trigonal MnCo₃Al₂ (P3̄m1, #164), -1.5% uniaxial strain along [0001]
functional: AM05
DOS within ~0.4 eV of EF: 0.630 states/eV per atom
spin polarisation of the electronic states near the Fermi level: 56.29 %
largest local magnetic moment (spin contribution): 2.548 μB

monoclinic Sc₃PTe₂ (C2/c, #15)
functional: r2SCAN
DOS within ~0.4 eV of EF: 0.511 states/eV per atom

NbMo3Se7Te (P3m1), +2% biaxial strain in the (0001) plane, other dimensions held
functional: r2SCAN-L
remark: doubtful: the average over energy may be far from the value at the Fermi level itself, and can even change the other way
DOS within ~0.4 eV of EF: 0.255 states/eV per atom

PdAu2 (Cmmm)
functional: r2SCAN
DOS within ~0.4 eV of EF: 0.401 states/eV per atom
E − E(I4/mmm ordering): -12.90 meV atom⁻¹

tetragonal ordered Ta₁.₅Nb₀.₅Mo (I4/mmm, #139), +0.5% biaxial strain in the (001) plane
functional: PBEsol
DOS within ~0.4 eV of EF: 0.980 states/eV per atom
E_strained − E_unstrained: 0.765 meV atom⁻¹
average in-plane stress (σxx + σyy)/2 (tensile > 0): 1.542 GPa

monoclinic SnHg₂Cd₃Se₆ (C2, #5)
functional: r2SCAN
DOS within ~0.4 eV of EF: 0.141 states/eV per atom

orthorhombic WCo (Pmma, #51)
functional: HSE06
DOS within ~0.4 eV of EF: 0.616 states/eV per atom

Mo3IrPtAl3 (P3), P3 order with 58% unlike pairs
functional: HSE06
DOS within ~0.4 eV of EF: 0.569 states/eV per atom

orthorhombic La₂FePdGe₄ (Amm2, #38), spins alternating (100) planes
functional: SOGGA
DOS within ~0.4 eV of EF: 0.678 states/eV per atom
largest local magnetic moment (spin contribution): 1.718 μB

Cu2Al9 (P21/c), +6.75% shear strain between [010] and [100]
functional: r2SCAN
DOS within ~0.4 eV of EF: 0.323 states/eV per atom
shear stress component: 2.494 GPa

CaCoNiSi2 (I-4)
functional: PBEsol+SOC
DOS within ~0.4 eV of EF: 0.617 states/eV per atom
largest local magnetic moment (spin contribution): 0.347 μB
maximum on-site orbital magnetic moment (absolute value): 0.023 μB

monoclinic TiV₂NbO₈ (P2/m, #10), at 7.5 GPa
functional: PBEsol
DOS within ~0.4 eV of EF: 0.502 states/eV per atom
spin polarisation of the electronic states near the Fermi level: 80.95 %
largest local magnetic moment (spin contribution): 1.193 μB

tetragonal NbMoCu₂Al₄ (P4̄m2, #115)
functional: LDA
DOS within ~0.4 eV of EF: 0.631 states/eV per atom

monoclinic NiPt (P2/m, #10), +2% uniaxial strain along [001]
functional: HSE06
DOS within ~0.4 eV of EF: 0.343 states/eV per atom
spin polarisation of the electronic states near the Fermi level: -20.68 %
largest local magnetic moment (spin contribution): 1.294 μB
expt.: unstrained Ni0.5Pt0.5 (alloy, Fm-3m): ordered moment = 0.28 μB (for Ni, magnetic diffuse neutron scattering)

Nb3VAu2 (C2/m)
functional: HISS
DOS within ~0.4 eV of EF: 0.473 states/eV per atom

tetragonal Nb₃W₄Mo (I4/mmm, #139)
functional: PBEsol
DOS within ~0.4 eV of EF: 0.517 states/eV per atom